Calculated properties

PET-OMat-S (machine-learned potential) predicts that orthorhombic Rh5Ge3 (Cmmm, #65) (constrained to the Rh5Sn3 lattice) (remark: without LO-TO splitting) has a maximum zone-center phonon frequency (no LO-TO splitting) of 188 cm⁻¹.

r2SCAN predicts that C49 TiSi2 (biaxial ε_∥ = +1%, (100) plane) has a mean atomic volume of 14 A^3/atom. In the lab, unstrained TiSi2 (Fddd) shows a volume of 14.14 Å³/atom (diffraction).

HSE06 predicts that HfPb2GeO8 (Pmmm) has a calculated E_g of 1.5 eV.

HSE06 predicts that cubic LiBC4As4 (P-43m, #215) (remark: without LO-TO splitting) has a maximum zone-center phonon frequency (no LO-TO splitting) of 1380 cm⁻¹.

r2SCAN gives rock-salt MgSe (Fm-3m, #225) (remark: without LO-TO splitting) a maximum zone-center phonon frequency (no LO-TO splitting) of 184 cm⁻¹.

LDA predicts that monoclinic Ta2Nb3VAsP5 (Cm, #8) (remark: doubtful: it includes the strain energy of another functional's geometry) has a heat of formation of -1.0 eV/atom.

vdW-DF3-opt1 gives rhombohedral Li3VS3Se (R3m, #160) a m_e* of 2.02 m₀.

PET-OMAD-S (machine-learned potential) gives monoclinic Mg2HfTiN4 (P2/m, #10) a lowest zone-center optical phonon frequency (negative if imaginary) of -117.8 cm⁻¹.

WC predicts that Mo3Au2 (I4/mmm) has a density of states N(E) averaged over approximately E_F ± 0.2 eV of 0.734 states/eV per atom.

r2SCAN predicts that tetragonal Pd4Au3Al (I4/mmm, #139) has a heat of formation of -0.4 eV/atom.

PET-OMAD-S (machine-learned potential) gives rhombohedral Mg3Zn2SeTe4 (R3m, #160) (remark: without LO-TO splitting) a maximum zone-center phonon frequency (no LO-TO splitting) of 308 cm⁻¹.

OFR2 predicts that hexagonal MgIn2 (P-62m, #189) (remark: doubtful) has a density of states N(E) averaged over approximately E_F ± 0.2 eV of 0.476 states/eV per atom.

PBEsol gives Nb2Rh (I4/mcm) a lowest zone-center optical phonon frequency (negative if imaginary) of 120.6 cm⁻¹, a ρ_ab (phonon-limited, 300 K) of 51.94 μΩ-cm, a ρ_c (phonon-limited, 300 K) of 54.40 μΩ-cm, a dimensionless electron–phonon coupling λ_el-ph of 0.492 and a 300 K electron mean free path of 3.354 nm.

LAK gives cubic ScAgCuSi (F-43m, #216) (constrained to the ScAgCuAl lattice) a density of states N(E) averaged over approximately E_F ± 0.2 eV of 0.310 states/eV per atom and an average Fermi velocity of 7.401 10⁵ m/s.

PBEsol predicts that tetragonal TlInSeCl6 (I-4, #82) (constrained to the TlInSeBr6 lattice) has a mean electronic dielectric constant ε_∞ of 4.245 and a static refractive index n(0) averaged over directions of 2.060.

r2SCAN+SOC gives In4Sb3Se (I-42m) a heat of formation of -0.3 eV/atom.